First-principles data

CsLuNiO₃ in Imm2, #44
functional: LDA
mean atomic volume: 13.8 Å³ per atom

SnGe₄Te₅ in Cm, #8, (001)-plane biaxial strain: -1.2%
functional: r²SCAN
mean atomic volume: 28.8 Å³ per atom

Zn2SSe in P3m1, +0.8% biaxial strain in the (0001) plane
functional: PBEsol
mean atomic volume: 21.0 Å³ per atom

Cs₄CdPb₃Br₁₂ in Im-3m, #229, (001)-plane biaxial strain: +1.2%
functional: r²SCAN
mean atomic volume: 40.6 Å³ per atom

Ge₂SnTiO₆ in P4/mmm, #123
functional: revTPSS
mean atomic volume: 12.3 Å³ per atom

39R-silicon carbide, (11-20)-plane biaxial strain: +1.5%
functional: MACE-MPA-0 (machine-learned potential)
mean atomic volume: 10.8 Å³ per atom
experiment: unstrained SiC (P3m1): volume 10.33 Å³/atom (diffraction)

cubic diamond (carbon)
functional: r²SCAN+rVV10
mean atomic volume: 5.6 Å³ per atom
experiment: volume 5.67 Å³/atom (diffraction)

TlYS₂ in R-3m, #166
functional: PBE
mean atomic volume: 26.5 Å³ per atom

Mg₄SeTe₃ in R3m, #160
functional: PET-OMAD-S (machine-learned potential)
mean atomic volume: 31.4 Å³ per atom

Ga₂AlAs₃ in Imm2, #44
functional: PBE
mean atomic volume: 23.7 Å³ per atom

Cs₃TaO₈ in I-42m, #121
functional: SevenNet-l3i5+D3(BJ) (machine-learned potential)
mean atomic volume: 19.3 Å³ per atom

MgZn3S4 in Amm2
functional: PBE
mean atomic volume: 20.9 Å³ per atom